DFT results

## monoclinic CrGaSe3 [P21/m], spin-polarized, FM
r2SCAN+rVV10 results
net magnetic moment μ: 0.60 μB/atom

## monoclinic Zn2Si2SbPAs2 [C2]
DFT-r2SCAN results
hole conductivity effective mass (directional harmonic mean): 0.185 m0

## rhombohedral CaPS3 [R-3], +1.5% uniaxial strain parallel to [1-100]
r2SCAN+D3(BJ) results
strain energy: 0.971 meV per atom
applied uniaxial stress (σ > 0 for tension): 0.943 GPa

## monoclinic TaNbW4 [C2/m]
RPA@r2SCAN results
E_f: -0.07 eV per atom

## orthorhombic VNi5 [Cmmm], +3% uniaxial strain parallel to [001]
SevenNet-0 (machine-learned potential) results
volume: 11.0 Å³/atom

## cubic NpN [Fm-3m]
MS-PBEl results
DOS within ~0.2 eV of EF: 1.886 states/eV per atom
average vF: 1.742 10⁵ m/s
near-EF spin polarization: 69.44 %
maximum site-projected spin moment: 2.831 Bohr magnetons
expt.: ordered moment = 1.4 μB (polycrystal, for Np)

## orthorhombic Ba2RhPdSn4 [Amm2], ε_biax = +1.5% in the (100) plane
vdW-DF-C09 results
remark: doubtful: the k-mesh, or the interpolation on it, may be too coarse
DOS within ~0.2 eV of EF: 0.470 states/eV per atom

## orthorhombic Co6Pt2FeNi [Amm2]
DFT-r2SCAN results
volume: 12.1 Å³/atom

## rhombohedral Pb2SiC [R3m]
DFT-HSE06 results
calculated bandgap: 0.00 eV

## orthorhombic Y5ScFe2O2 [Amm2]
DFT-PBEsol results
remark: doubtful
volume: 18.2 Å³/atom

## monoclinic C16H8Br8GaS4Se8 [C2/c], -0.5% uniaxial strain parallel to [001]
rVV10 results
volume: 18.6 Å³/atom
expt.: unstrained C16H8Br8GaS4Se8 (C2/c): volume = 19.03 Å³/atom (293 K, diffraction)

## orthorhombic Ba3CaS4 [Pmma]
r2SCAN+D4 results
remark: doubtful: it includes the strain energy of another functional's geometry
energy relative to the ordered P4/mmm structure: -2.080 meV per atom

## Li2CaPbCl6 [R3], -1.5% uniaxial strain along [0001]
r2SCAN-L results
calculated smallest valence-to-conduction band gap at the same k-point: 4.399 eV

## hexagonal LuF3 [P63/m]
DFT-HSE06 results
calculated smallest valence-to-conduction band gap at the same k-point: 10.64 eV

## orthorhombic WMo3S6Se2 [Imm2]
r2SCAN+D3(BJ) results
distance from selenium to the furthest atom in its first coordination sphere: 2.524 Å

## Cs2SrSe2O8 [R-3m]
DFT-HSE06 results
volume: 18.3 Å³/atom